Computed values

Compound; Symmetry; System; Method; Result; experiment
rhombohedral CuRu2Sc4; No. 166; -; r²SCAN; "colour CIELAB (L*) 79; colour CIELAB (a*) 2; colour CIELAB (b*) 6; colour CIELAB (C*) 6"; -
orthorhombic Co4Hf2ScSi4; No. 71; -; r²SCAN; "quadrupole coupling size (Hf) 734 MHz; highest NQR line (Hf) 142 MHz; field gradient Vzz (Co) -4.55 ×10²¹ V/m²; field gradient's asymmetry (Co) 0.35; quadrupole coupling size (Co) 46.2 MHz; highest NQR line (Co) 9.77 MHz"; -
monoclinic AuTe2Y; No. 9; -; r²SCAN+rVV10; formation energy -0.98 eV per atom; -
orthorhombic O6Pb2RaSr; No. 26; -; HSE06; "computed least direct gap 0.88 eV; computed band gap with spin-orbit coupling 0.86 eV; computed least direct gap with spin-orbit coupling 0.86 eV"; -
FeGa2Se4; I-4; -; r²SCAN; "mean Bader basin volume (Fe) 14.8 Å³; mean Bader basin volume (Ga) 14.7 Å³; mean Bader basin volume (Se) 31.8 Å³"; -
BaMnP2Se8; P-3; -; r²SCAN+rVV10; "mean Bader charge (Ba) 1.50 e; mean Bader charge (Mn) 1.14 e; mean Bader charge (P) 0.48 e; mean Bader charge (Se) -0.45 e"; -
monoclinic C15H15BF4N2; No. 4; -; r²SCAN+rVV10; "field gradient Vzz (B) -0.059 ×10²¹ V/m²; field gradient's asymmetry (B) 0.54; quadrupole coupling size (B) 0.058 MHz; highest NQR line (B) 0.031 MHz"; -
cubic F6UY; No. 225; -; r²SCAN+U; "mean Bader basin volume (Y) 12.6 Å³; mean Bader basin volume (U) 21.0 Å³; mean Bader basin volume (F) 18.6 Å³"; -
triclinic C16H22Fe3N2O20P4; No. 2; -; HSE06; computed band gap 1.30 eV; -
cubic CuPd6Sc; No. 225; -; r²SCAN; "unscreened plasma energy of free electrons 5.12 eV; lowest plasmon 8.69 eV; plasmonic quality −ε1/ε2 at 633 nm 0.01; sunlight absorbed by an opaque piece 36 %; daylight through a 10 nm film 20 %; mean interband ε2 from 800 to 2500 nm 32"; -
Ba3PtAs; P21/c; -; HSE06; computed band gap 0.00 eV; -
tetragonal AgIn5S8; No. 111; -; r²SCAN+rVV10; "electron mass (in the ab plane) 0.21 m_e; electron mass (along c) 0.22 m_e"; AgIn5S8 (alloy, Fd-3m): electron mass 0.2 m_e (fit to temperature-dependent Hall data)
tetragonal AuGe4Pt3Y2; No. 115; -; r²SCAN; "reflectance (450 nm) 44 %; reflectance (550 nm) 42 %; reflectance (633 nm) 53 %; reflectance (650 nm) 54 %"; -
monoclinic AlAsBa2Bi; No. 11; -; r²SCAN+rVV10; bulk modulus 26 GPa; -
Sn3AsTe2; C2/c; 119Sn Mössbauer spectrum; r²SCAN+rVV10; mean isomer shift against CaSnO3 or SnO2 3.10 mm/s; -
Ce2AlTaN5; Cmc21; -; r²SCAN; "nearest neighbours (Al–N) 1.86 Å; nearest neighbours (Ta–N) 2.02 Å; nearest neighbours (Ce–N) 2.34 Å"; -